DFT results

We ran GW (G0W0 from PBEsol) on rutile GeO$_{2}$ in P4$_{2}$/mnm (ε$_{biax}$ = +2.25% in the (001) plane, all other strains zero) and found that its calculated smallest direct gap is 2.559 eV. When unstrained GeO2 (rutile, P42/mnm) is measured, the band gap is 4.68 eV (10 K, optical absorption).
When NaCuSe in P4/nmm (+1.6% biaxial strain in the (110) plane) is calculated with mBJ, the calculated smallest direct gap is 1.278 eV.
When tetragonal SnSiC$_{2}$ in P$\bar{4}$m2 is calculated with HSE06@PBE, the calculated smallest direct gap is 2.818 eV.
We ran GW (G0W0 from PBE) on trigonal AlInN$_{2}$ in P3m1 (15 GPa) and found that its calculated smallest direct gap is 2.230 eV. As measured, Al0.5In0.5N (alloy, wurtzite, P63mc) has an optical gap of 2.56 eV (film, sputtered on sapphire, degenerate n-type 10^20-10^21 cm-3, Burstein-Moss shifted).
When monoclinic Al$_{8}$In$_{2}$P$_{5}$Sb$_{5}$ in Cm is calculated with RPBE, the calculated smallest direct gap is 0.584 eV.
When monoclinic PtHfSe$_{4}$ in P2/m is calculated with HSE03 (remark: doubtful), the calculated smallest direct gap is 1.028 eV.
When CdGeP$_{2}$ chalcopyrite is calculated with HSE06@PBE, the calculated smallest direct gap is 1.551 eV. In the lab, it shows a band gap of 1.72 eV (chalcopyrite, 298 K, direct).
When FeSi-type RuSi in P2$_{1}$3 ((001) in-plane biaxial strain of -2.25%) is calculated with DFT-HSE06 (remark: doubtful: the step to a band edge, which was taken from another method's bands, may not hold here), the calculated smallest direct gap is 0.725 eV. When unstrained RuSi (P213) is measured, the band gap is 0.31 eV (activated resistivity).
When Bi3SbSe3Te3 in R3m is calculated with rev-vdW-DF2, the calculated smallest direct gap is 0.171 eV.
When hexagonal LiO in P$\bar{6}$2m is calculated with DFT-PBEsol, the calculated smallest direct gap is 2.938 eV. Experiment gives LiO (P63/mmc) an optical gap of 3.0 eV (powder, 295 K, UV/Vis diffuse reflectance).
When AlBN2 in P-4m2 is calculated with DFT (LDA), the calculated smallest direct gap is 2.983 eV.
We ran GW (G0W0 from PBEsol) on Li3Sb in Fm-3m and found that its calculated smallest direct gap is 3.044 eV. Experiment gives Li3Sb (Fm-3m) a smallest direct gap of 3.1 eV (film, optical).
When tetragonal Ba$_{4}$KSb$_{3}$O in I4/mcm (uniaxially strained by -1% along [001]) is calculated with DFT-PBE, the calculated smallest direct gap is 1.076 eV.
We ran HSE06@PBE on triclinic SnCd$_{4}$GeSi$_{2}$N$_{8}$ in P1 and found that its calculated smallest direct gap is 2.261 eV.
We ran DFT-PBEsol on orthorhombic FeOF in Pmn2$_{1}$ and found that its calculated smallest direct gap is 0.916 eV.
When In4P3As in Amm2 is calculated with HSE06@PBE, the calculated smallest direct gap is 1.051 eV.